Computed values

In3GaP3As [Amm2] by DFT (r2SCAN) → density 4.839 g/cm³, mean distance to the nearest neighbour 2.493 Å, lattice constant a 4.129 Å, lattice constant b 8.266 Å, lattice constant c 11.70 Å, mean distance from the Ga site to its 4 nearest neighbours 2.442 Å
Co3NiGe4 [C2/m] by hybrid DFT (HSE06) → density of states within about 0.2 eV of the Fermi level 0.267 states/eV per atom
HgInTeI [P3m1], +0.8% biaxial strain in the (0001) plane by DD-RSH-CAM → theoretical smallest direct gap 1.549 eV
theta-Al2O3 [C2/m], +1.2% uniaxial strain along [100] by mBJ → mean electron mass 0.43 electron masses
ScAl3N4 [R3m] by HSE06+BSE → binding energy of the lowest direct exciton 0.640 eV, energy of the lowest bright exciton 3.820 eV, refractive index at 589 nm with excitons 2.365
karelianite (V2O3) by DFT (PBEsol) (remark: doubtful) → volume 9.4 Å³ per atom [measured: volume = 9.91 Å³/atom (diffraction)]
PbVO3 [P4/mmm] by DFT (r2SCAN) → density 8.822 g/cm³, mean distance to the nearest neighbour 2.090 Å, lattice constant a 3.866 Å, lattice constant c 3.854 Å, mean distance from the Pb site to its 8 nearest neighbours 2.730 Å
LaCoAl6 [P4/mmm] by PET-OMat-S (machine-learned potential) → volume 18.7 Å³ per atom